r2SCAN run on ZnCd₄SSe₄ (Imm2), under +3% shear between [100] and [010] finished: E_strain = 0.784 meV/atom, shearing stress (τ) = 0.313 GPa
PBEsol run on Mg₂BiAsO₆ (Cmcm) finished: average high-frequency dielectric constant = 3.720, mean long-wavelength refractive index = 1.929
HSE06 run on Al₃GaC₂O₂ (Fmm2) finished: theoretical bandgap energy = 1.95 eV
PBEsol run on MgZn5Te6 (P3m1), +1.6% biaxial strain in the (10-10) plane finished: lowest Γ-point phonon frequency excluding acoustic modes (imaginary reported as negative) = 22.63 cm⁻¹
LDA run on Hf₂PtNi (Amm2) finished: average volume per atom = 16.7 A^3/atom
PBEsol run on HgZn4S5 (I-4m2) (remark: doubtful) finished: average high-frequency dielectric constant = 6.855, mean long-wavelength refractive index = 2.618
HSE06 run on RbMgBiBr6 (P312) finished: average volume per atom = 38.5 A^3/atom
PBEsol run on Zr₂SnN (R3m) finished: bulk modulus B = 153 GPa
r2SCAN run on CaSc₂TiO₆ (R3) (remark: doubtful) finished: electron band mass = 4.70 m₀
PBEsol run on PbSnSTe (C2/m) finished: lowest Γ-point phonon frequency excluding acoustic modes (imaginary reported as negative) = 32.23 cm⁻¹
PBEsol run on Sn₂PbSi (I4̄2d) finished: formation energy from the elements = 0.18 eV atom⁻¹
rVV10 run on HfV2S6 (P-31m) finished: average volume per atom = 19.5 A^3/atom
N12-SX run on CaAg₂In (Fm3̄m), P = 4.5 GPa finished: average DOS within approximately ±0.2 eV of the Fermi level = 0.328 states/eV per atom, mean Fermi velocity ⟨vF⟩ = 9.921 10⁵ m/s
rMS-RPBEl run on TiCoPdGa (I4̄m2), P = 4 GPa finished: average DOS within approximately ±0.2 eV of the Fermi level = 0.291 states/eV per atom, mean Fermi velocity ⟨vF⟩ = 2.433 10⁵ m/s
r2SCAN run on Cs₃F₂Br (P3̄m1), -1.5% equibiaxial strain in (101̄0) (remark: without LO-TO splitting) finished: highest optical phonon frequency at Γ = 200 cm⁻¹
PBEsol run on Fr4ZnAsP (R3m) finished: average volume per atom = 44.1 A^3/atom
r2SCAN+rVV10 run on Ni2In3 (P-3m1), +1.6% uniaxial strain along [11-20] finished: theoretical bandgap energy = 0.00 eV
GW (G₀W₀@HSE06) run on ordered ZnSe₀.₂₅Te₀.₇₅ (P3m1) finished: theoretical minimum direct energy gap = 1.985 eV
r2SCAN+D3(BJ)+SOC run on CaZnAl₂ (R3̄m) finished: formation energy from the elements = -0.17 eV atom⁻¹
r2SCAN0 run on strontium aluminosilicate (P3̄) finished: theoretical bandgap energy = 7.85 eV
r2SCAN run on BeCdSe2 (P-4m2) finished: theoretical bandgap energy = 2.03 eV
PET-OMAD-S (machine-learned potential) run on Sc₂AuIn (P4/mmm), P = 1 GPa (remark: without LO-TO splitting) finished: highest optical phonon frequency at Γ = 229 cm⁻¹
r2SCAN run on PdTl₂F₆ (Fm3̄m), [110] axis strained by -2.25%, remaining dimensions unchanged finished: lowest Γ-point phonon frequency excluding acoustic modes (imaginary reported as negative) = 46.17 cm⁻¹, average high-frequency dielectric constant = 3.039, mean long-wavelength refractive index = 1.743
r2SCAN run on LuHfSbO₆ (P312) finished: average volume per atom = 12.9 A^3/atom
RS-DDH run on scandium(III) sulfide (R3̄c) finished: theoretical minimum direct energy gap = 2.761 eV; vs experiment: Sc2S3 (Fddd): optical gap = 2.53 eV (at an unstated temperature, by diffuse reflectance, on a powder)
MACE-MPA-0 (machine-learned potential) run on BeZn₂CdTe₄ (P4̄2m) finished: elastic stiffness constant C44 = 27.86 GPa, Poisson's ratio (Hill) = 0.316, vL (polycrystal) = 3.699 km s⁻¹, aggregate shear-wave velocity VS = 1.918 km s⁻¹, Debye temperature from elastic constants = 206.7 K
r2SCAN run on RuPt₃ (Pm3̄m) finished: average DOS within approximately ±0.2 eV of the Fermi level = 1.450 states/eV per atom, mean Fermi velocity ⟨vF⟩ = 3.474 10⁵ m/s, orientationally averaged unscreened plasma frequency = 7.654 eV, direction-averaged ρλ = 4.413 10⁻¹⁶ Ω m²
CHGNet 0.3.0 (machine-learned potential) run on ordered Mg₀.₅Cd₀.₅S (R3m), +1.5% (0001) biaxial strain, out-of-plane dimension fixed finished: E_strain = 3.332 meV/atom, average in-plane stress (tensile positive) = 1.402 GPa
r2SCAN0 run on silver gallium selenide (C2) finished: theoretical bandgap energy = 1.89 eV; vs experiment: AgGaSe2 (chalcopyrite, I-42d): band gap = 1.83 eV (300 K)
PBEsol run on AgCu2Ga (P4/mmm) (remark: doubtful: differences from other cells or methods may come from unequal k-meshes, smearings or other settings) finished: lowest Γ-point phonon frequency excluding acoustic modes (imaginary reported as negative) = 84.97 cm⁻¹
HSE06 run on PbSnS₂ (Cm) finished: theoretical bandgap energy = 0.78 eV; vs experiment: PbSnS2 (Pnma): optical gap = 1.05 eV
r2SCAN+SOC run on Ti₄InC₂Se (P6̄m2) finished: formation energy from the elements = -1.04 eV atom⁻¹